Calculated properties

CdHgS₄Zn₂ (space group P3m1, no. 156)
functional: r²SCAN
cell length a: 3.970 angstrom
c-axis lattice parameter: 26.43 angstrom
density ρ: 5.267 g cm⁻³
nearest-neighbor distance averaged over all atoms: 2.398 angstrom
minimum first-shell distance around Cd: 2.506 angstrom
longest Cd–neighbour distance in the first coordination sphere: 2.534 angstrom

Sn2GeSe6 (space group P-31m)
functional: LDA
formation enthalpy: -0.2 eV per atom

NbLi (space group Pm-3m)
functional: SCAN
mean density of states in a window of roughly ±0.2 eV centred on EF: 0.608 states/eV per atom
Fermi-surface average of vF: 4.964 10⁵ m/s

AsGa₃NP (space group P3m1, no. 156)
functional: GGA-PBEsol
density ρ: 5.087 g cm⁻³
nearest-neighbor distance averaged over all atoms: 2.171 angstrom
cell length a: 3.687 angstrom
c-axis lattice parameter: 9.122 angstrom
Ga-site bond distance averaged over the first neighbor shell: 2.242 angstrom

Mn2SeTe (space group P-6m2), -1.6% biaxial strain in the (0001) plane
functional: GGA-PBE
cell length a: 3.858 angstrom
c-axis lattice parameter: 6.417 angstrom
density ρ: 6.353 g cm⁻³
nearest-neighbor distance averaged over all atoms: 2.712 angstrom
minimum first-shell distance around Mn: 2.677 angstrom
longest Mn–neighbour distance in the first coordination sphere: 2.971 angstrom

Ge₂HfO₈Zr (space group I4̄, no. 82), -3% biaxial strain in the (001) plane
functional: GGA-PBEsol
theoretical smallest direct gap: 4.489 eV

omega-phase Ti
functional: PET-OMat-S (machine-learned potential)
mean atomic volume: 17 A^3/atom
experiment: Ti (P63/mmc): volume = 17.64 Å³/atom (diffraction)

BGaSb₂ (space group P3m1, no. 156)
functional: RPBE
formation enthalpy: 0.3 eV per atom

Ag₂NbO₆Ta (space group R3, no. 146)
functional: GGA-PBEsol
effective mass of electrons: 0.59 m₀

Ge₄SiSn₃ (space group P3m1, no. 156), -1.5% biaxial strain in the (11-20) plane, other dimensions held
functional: GGA-PBE
lowest Γ-point phonon frequency excluding acoustic modes (imaginary reported as negative): 27.30 cm⁻¹

cubic AsGa
functional: PET-OMAD-S (machine-learned potential)
remark: without LO-TO splitting
highest phonon wavenumber at q = 0 (without LO–TO splitting): 255 cm⁻¹
experiment: highest zone-centre phonon = 267.5 cm⁻¹ (zone-centre TO phonon)

In3GaSe3S, sheet, +1.2% biaxial strain in its plane
functional: GGA-PBE
remark: doubtful
conduction band minimum below the vacuum level: 4.5 eV